Computed values

| Crystal | Space group | Case | Method | Remark | Result | observed |
|---|---|---|---|---|---|---|
| LGSe | No. 115 | - | PBEsol+D3(BJ) | without LO-TO splitting | highest zone-center phonon 410 cm⁻¹ | - |
| Ti5Mo4Al | P4/mmm | - | LDA | - | formation energy -0.2 eV per atom | - |
| gallium sesquisulfide | No. 8 | - | GGA-PBEsol | - | volume 24 Å³ per atom | Ga2S3 (Cc): volume = 21.34 Å³/atom (294 K, diffraction) |
| Ni5Cu7 | No. 156 | +1.2% equibiaxial strain in (0001) | GGA-PBEsol | - | lattice constant a 2.513 Å; lattice constant c 24.32 Å; density 9.219 g/cm³; mean distance to the nearest neighbour 2.474 Å; shortest distance from Ni to its first shell of neighbours 2.433 Å; longest distance from Ni to its first shell of neighbours 2.513 Å | - |
| Fe2P-type palladium silicide | - | +2% equibiaxial strain in (10-10) | GGA-PBEsol | - | volume 14 Å³ per atom | unstrained Pd2Si (P-62m): volume = 13.94 Å³/atom (diffraction) |
| W2Co3Al | P4/mmm | on the lattice of Ti2Co3Al | r²SCAN | - | density of states within about 0.2 eV of the Fermi level 0.468 states/eV per atom; spin polarisation near the Fermi level 23.74 %; largest spin moment on one atom 1.776 μB | - |
| ZrCuGe | No. 139 | - | GGA-PBEsol | - | density of states within about 0.2 eV of the Fermi level 0.310 states/eV per atom | - |
| TiNi6Al | Pmm2 | on the lattice of TiCu6Al | vdW-DF-C09 | - | density of states within about 0.2 eV of the Fermi level 1.046 states/eV per atom | - |
| HfTa3 | No. 225 | - | BEEF-vdW | - | bulk modulus 169 GPa | - |
| sulphur | No. 14 | - | r2SCAN+D3(BJ) | doubtful | hole mass (harmonic mean over directions) 1.612 m_e | - |
| bcc cesium | - | - | LDA | - | bulk modulus 6 GPa | bulk modulus = 2 GPa (measurement temperature between 1 and 300 K) |
| BeCdSnO4 | No. 113 | - | MACE-MPA-0 (machine-learned potential) | - | volume 13 Å³ per atom | - |
| Zr2Ag5 | No. 139 | - | GGA-PBEsol | - | reflectance at 589 nm 64.44 %; refractive index at 589 nm 2.390; extinction coefficient at 589 nm 3.923; refractive index at 193 nm 1.048; extinction coefficient at 193 nm 1.615 | - |
| ZrIrCuAl | P4/nmm | - | PET-OMat-S (machine-learned potential) | - | volume 16 Å³ per atom | - |
| Cu2CdSnSTe3 | No. 8 | - | MS0 | doubtful: it includes the strain energy of another functional's geometry | formation energy -0.2 eV per atom | - |
| Co5Pd | No. 164 | fixed Ir5Pd cell | LAK | - | magnetic moment 1.7 μB per atom | - |